DFT results

PbMgGeCl6 in P-31c / r²SCAN+rVV10 / calculated min. direct gap (incl. SOC): 2.47 eV
lithium strontium hafnium chloride Li2SrHfCl8 in P-1 / r²SCAN+rVV10 / calculated min. direct gap (incl. SOC): 4.14 eV
Bi2RhS4Cl in C2/m / r²SCAN+rVV10 / calculated min. direct gap (incl. SOC): 1.02 eV
half-Heusler YPtSb / r2SCAN / calculated min. direct gap (incl. SOC): 0.25 eV [experiment: band gap 0.16 eV (high-temperature resistivity)]
barium telluride BaTe in P6_3/mmc / r²SCAN+rVV10 / calculated min. direct gap (incl. SOC): 1.77 eV
Na2Sb2(C2O4)F6 in C2/c / r2SCAN / calculated min. direct gap (incl. SOC): 3.56 eV
Rb2CaPbF6 in Fm-3m / r2SCAN / calculated min. direct gap (incl. SOC): 4.90 eV
Rb2Li2ZrTe4 in C222 / r²SCAN+rVV10 / calculated min. direct gap (incl. SOC): 1.81 eV